Calculated properties

SnPb2O4 (P1), +1.5% biaxial strain in the (001) plane
functional: rVV10
cell volume per atom: 18.7 Å³/atom

2H-SiC, -1.2% uniaxial strain parallel to [1-100]
functional: rSCAN
cell volume per atom: 10.2 Å³/atom
measured: unstrained SiC (P63mc): volume = 10.34 Å³/atom (diffraction)

Ga2InP2As (Imm2)
functional: PBEsol
cell volume per atom: 22.6 Å³/atom

MoTaGe2Si2 (C2/m)
functional: r2SCAN+SOC
cell volume per atom: 14.7 Å³/atom